Calculated properties

Compound  Symmetry  Case  measured  Method  Remark  Result
MgSiAs₂  Pna2₁  -  -  LDA  -  formation energy -0.30 eV/atom
Ti₂Zr₂HfN₅  I4/mmm  -1.2% (110) biaxial strain  -  PBE  -  strain perpendicular to the (110) plane 0.560 %
AlGaYN₃  Cm  +4.5% shear deformation between [001] and [100]  -  PET-OMat-S (machine-learned potential)  -  energy relative to the unstrained structure 7.090 meV atom⁻¹; shear stress τ 3.857 GPa
Zn₁₇Gd₂  R3̄m  -  a = 8.996, c = 13.169 Å (diffraction)  PBE  -  mass per unit volume 7.659 g/cc; average distance from each atom to its closest neighbor 2.638 Å; cell length a 9.012 Å; unit-cell edge length c 13.19 Å; average distance from the Gd site to its 19 nearest neighbors 3.295 Å
MoZrN₂  P3̄m1  P3̄m1 ordering, 62% unlike pairs  -  PBEsol  -  calculated band-gap energy 0.00 eV
ReMoS₄  C2/m  +2% [001] uniaxial strain, lateral dimensions fixed  -  r2SCAN+D3(BJ)  -  DOS within ~0.4 eV of EF 0.408 states/eV per atom; energy relative to the unstrained structure 3.444 meV atom⁻¹; uniaxial stress σ (positive in tension) 2.957 GPa
V₂Ti₇Na₂O₁₉  C2/m  -  -  r²SCAN  -  net magnetic moment μ 0.07 Bohr magnetons per atom
ordered Ge₀.₇₅Si₀.₂₅  P6̄m2  +3% uniaxial deformation along [0001]  -  GFN1-xTB (tight binding)  -  volume per atom 24.1 Å³ per atom
WSeTe  -  sheet, +2.25% uniaxial strain along a shortest lattice vector  -  PBEsol  -  energy relative to the unstrained structure 5.254 meV atom⁻¹; σ2D (uniaxial, tensile positive) 2.233 N/m
Ni₇Co₂Fe₃  Pmmm  -1% (001) biaxial strain  -  PBE  -  DOS within ~0.4 eV of EF 0.820 states/eV per atom; spin polarization P close to the Fermi level -55.21 %; maximum atom-resolved spin moment 2.789 Bohr magnetons; energy relative to the unstrained structure 1.796 meV atom⁻¹; mean biaxial stress (tension positive) -2.522 GPa
ordered Hg₀.₅Mg₀.₅Se  R3m  -  -  PBE  -  calculated minimum vertical band gap 0.264 eV
Sc₃InO₆  R3̄  -  -  PBE  -  Voigt–Reuss–Hill shear modulus 73.27 GPa; polycrystalline Young's modulus (Hill) 191.9 GPa; C11 289.3 GPa; C12 143.5 GPa; C13 107.2 GPa
AlB₂N₃  P6̄m2  under 4 GPa pressure  -  PBE+D3(BJ)  doubtful  ΔV/V0 -9.919 %
MgCsBr₃  P6₃/mmc  -  -  PBEsol  -  volume per atom 31.9 Å³ per atom
NiPd  R-3m  -  -  r²SCAN  -  volume per atom 13.1 Å³ per atom
NaLiTaNbO6  R3  +1.5% biaxial strain in the (0001) plane, other dimensions held  -  HSE06@PBE  -  calculated minimum vertical band gap 5.006 eV
ordered Ta₀.₅Nb₀.₅Si  R3̄m  -  -  PBEsol  -  volume per atom 16.6 Å³ per atom
Gd₅LiTe₈  I4̄  -  -  PBE+U  -  formation energy -1.57 eV/atom
WN  P63mc  -2.4% biaxial strain in the (10-10) plane  unstrained WN (P-6m2): volume 10.23 Å³/atom (diffraction)  PET-OMat-S (machine-learned potential)  -  volume per atom 11.8 Å³ per atom
Pb₃TeO₆  P2₁/m  -  -  rev-vdW-DF2  -  average distance from the Te site to its 4 nearest neighbors 1.858 Å
NiRuCuAl  F-43m  -  -  MACE-MPA-0 (machine-learned potential)  -  bulk modulus K 172 GPa
NaCl-type HoSb  -  constrained to the HoBi lattice  unstrained HoSb (Fm-3m): ordered moment 9.3 μB (powder, for Ho, neutron diffraction)  PBEsol  -  DOS within ~0.2 eV of EF 8.937 states/eV per atom; Fermi-surface average of vF 0.322 10⁵ m/s; spin polarization P close to the Fermi level -96.34 %; maximum atom-resolved spin moment 3.587 Bohr magnetons
CoCu2  I4/mmm  -  -  MEAM (force field)  -  volume per atom 11.7 Å³ per atom
Cd₃HgS₂Te₂  P3m1  -  -  Stillinger-Weber (force field)  without LO-TO splitting  highest Γ-point phonon frequency 346 cm⁻¹
NiMn₂Rb₃F₉  P6₃/mmc  -  -  PBE+U  -  maximum atom-resolved spin moment 4.650 Bohr magnetons
AlGaTi₄C₂  P6̄m2  -  -  SevenNet-0 (machine-learned potential)  -  volume per atom 13.9 Å³ per atom
Cu₉GdMg₂  P6₃/mmc  -  -  PBE+U  -  formation energy -0.17 eV/atom
MnPb  P213  -  -  PET-OMat-S (machine-learned potential)  -  volume per atom 21.4 Å³ per atom
SnHf₄GeSi₂O₁₆  P4̄m2  -1.6% uniaxial deformation along [001]  -  PBE  -  calculated minimum vertical band gap 3.961 eV
Ga2AlP3  P3m1  +1.2% biaxial strain in the (0001) plane  -  GFN1-xTB (tight binding)  -  volume per atom 22.5 Å³ per atom
Ge₂Bi₃SbTe₈  -  nanosheet, under an in-plane biaxial strain of -1.5%  -  PBEsol  -  energy relative to the unstrained structure 3.696 meV atom⁻¹; mean in-plane stress (σxx + σyy)/2 (negative in compression) -1.706 N/m
TaMo3N4  P2/m  +0.75% uniaxial strain along [001]  -  r²SCAN  -  cell length a 4.941 Å; lattice parameter b 2.879 Å; unit-cell edge length c 5.763 Å; mass per unit volume 10.63 g/cc; average distance from each atom to its closest neighbor 2.189 Å; shortest Ta–X distance (X in the first shell) 2.191 Å